Simulation summary

With r2SCANh, we obtain for orthorhombic Mo2C a mean atomic volume of 12.3 A^3/atom. Calculations on rocksalt VN [Fm-3m] with PET-OMATPES (a learned potential that was trained on r2SCAN), at its own relaxed structure and not DFT's yield a mean atomic volume of 8.7 A^3/atom. In experiments on it, the volume is 8.79 Å³/atom (diffraction). Calculations on lanthanum orthoferrite (LaFeO3) with r2SCAN0 yield a mean atomic volume of 12.0 A^3/atom. As measured, LaFeO3 (Pnma) has a volume of 12.11 Å³/atom (diffraction). Calculations on NaCl-type BaO with LAK yield a mean atomic volume of 22.0 A^3/atom. With OFR2, we obtain for A15 Nb3Al [Pm-3n] a mean atomic volume of 17.2 A^3/atom. Calculations on monoclinic InBr3 [C2/m] with r2SCAN0 yield a mean atomic volume of 32.9 A^3/atom. Measurements on InBr3 (C2/m) find a volume of 30.33 Å³/atom (diffraction). Calculations on γ-CuBr [F-43m] with revPBE+D3 yield a mean atomic volume of 22.0 A^3/atom. Experimentally, it has a volume of 23.03 Å³/atom (diffraction). With PBE+D3, we obtain for monoclinic BeAl6O10 [P2_1/c] a mean atomic volume of 8.8 A^3/atom. Calculations on ZrB12 [Fm-3m] with rev-vdW-DF2 yield a mean atomic volume of 7.8 A^3/atom. In experiments on it, the volume is 7.82 Å³/atom (293 K, diffraction). With vdW-DF3-opt2, we obtain for orthorhombic CsSnI3 [Pnma] (remark: it relaxed far from the starting structure) a mean atomic volume of 45.1 A^3/atom. Experimentally, it has a volume of 43.59 Å³/atom (300 K, diffraction). With RPBE, we obtain for orthorhombic KCN [Pmmn] a mean atomic volume of 25.9 A^3/atom. With PET-OMat (a learned potential that was trained on PBE), at its own relaxed structure and not DFT's, we obtain for orthorhombic SiS2 a mean atomic volume of 34.2 A^3/atom. Experimentally, it has a volume of 24.96 Å³/atom (diffraction). With revTPSS, we obtain for orthorhombic CsCuZrS3 [Cmcm] a mean atomic volume of 23.8 A^3/atom. Calculations on orthorhombic LaRh [Cmcm] with PET-OMATPES (a learned potential that was trained on r2SCAN), at its own relaxed structure and not DFT's yield a mean atomic volume of 23.7 A^3/atom. Calculations on orthorhombic As2O5 with vdW-DF-cx yield a mean atomic volume of 12.3 A^3/atom. When it is measured, the volume is 12.07 Å³/atom (diffraction). With r2SCAN0, we obtain for monoclinic GdCd4O(BO3)3 [Cm] a mean atomic volume of 11.9 A^3/atom. In the lab, GdCd4O(BO3)3 (Cm) shows a volume of 12.04 Å³/atom (293 K, diffraction). With r2SCAN+D4, we obtain for Ag a mean atomic volume of 17.0 A^3/atom. Measurements on it find a volume of 17.06 Å³/atom (diffraction). Calculations on hexagonal ReB2 [P6_3/mmc] with revTPSS yield a mean atomic volume of 9.0 A^3/atom. As measured, ReB2 (P63/mmc) has a volume of 9.08 Å³/atom (diffraction). With r2SCAN, we obtain for Heusler Pd2ZrAl [Fm-3m] a mean atomic volume of 16.6 A^3/atom. With HSEsol, we obtain for hexagonal Ti3AlC2 [P6_3/mmc] a mean atomic volume of 12.3 A^3/atom. Calculations on Tl3CuNb2Se12 [P21/c] with rev-vdW-DF2 yield a mean atomic volume of 26.5 A^3/atom. Measurements on it find a volume of 26.09 Å³/atom (175 K, diffraction). Calculations on Mg2Si [Fm-3m] with vdW-DF-cx yield a mean atomic volume of 21.3 A^3/atom. In experiments on it, the volume is 21.34 Å³/atom (diffraction). With PET-MAD (a learned potential that was trained on r2SCAN), at its own relaxed structure and not DFT's, we obtain for cubic Laves phase LaIr2 a mean atomic volume of 19.2 A^3/atom. In experiments on LaIr2 (Fd-3m), the volume is 18.92 Å³/atom (diffraction). Calculations on rhombohedral AsI3 [R-3] with vdW-DF2 yield a mean atomic volume of 44.8 A^3/atom. Measurements on it find a volume of 40.19 Å³/atom (diffraction). Calculations on YAl2 [Fd-3m] with PET-OMat (a learned potential that was trained on PBE), at its own relaxed structure and not DFT's yield a mean atomic volume of 20.4 A^3/atom. With r2SCAN+rVV10, we obtain for wurtz-stannite Cu2ZnSiS4 a mean atomic volume of 17.7 A^3/atom. When it is measured, the volume is 18.26 Å³/atom (296 K, diffraction). Calculations on TiBe12 [I4/mmm] with r2SCANh yield a mean atomic volume of 8.5 A^3/atom. With r2SCAN, at 300 K with vibrations, we obtain for cubic Cs [Im-3m] a mean atomic volume of 131.0 A^3/atom. Experimentally, Cs (Im-3m) has a volume of 110.45 Å³/atom (5 K, diffraction). With vdW-DF-cx, we obtain for orthorhombic Ba2HgS5 [Pnma] a mean atomic volume of 26.7 A^3/atom. Measurements on it find a volume of 27.67 Å³/atom (293 K, diffraction). Calculations on Au with optB88-vdW yield a mean atomic volume of 18.0 A^3/atom. As measured, it has a volume of 16.96 Å³/atom (diffraction). Calculations on dwornikite (NiSO4·H2O) with PBEsol yield a mean atomic volume of 9.4 A^3/atom. Experiment gives it a volume of 9.50 Å³/atom (diffraction). With revPBE+D3, we obtain for cubic LaB6 [Pm-3m] a mean atomic volume of 10.0 A^3/atom. In experiments on LaB6 (Pm-3m), the volume is 10.26 Å³/atom (diffraction).